Within DFT (r2SCAN), PtMn [P4/mmm] (remark: not the ground state) is found to have a near-Fermi-level density of states (DOS, window half-width ≈ 0.2 eV) of 0.256 states/eV per atom, a mean magnitude of the group velocity on the Fermi surface of 9.390 10⁵ m/s, a near-E_F spin polarization of -7.83 % and a maximum local spin moment of 4.016 μ_B. As measured, it has an ordered moment of 4.3 μB (powder, for Mn, 295 K, neutron diffraction).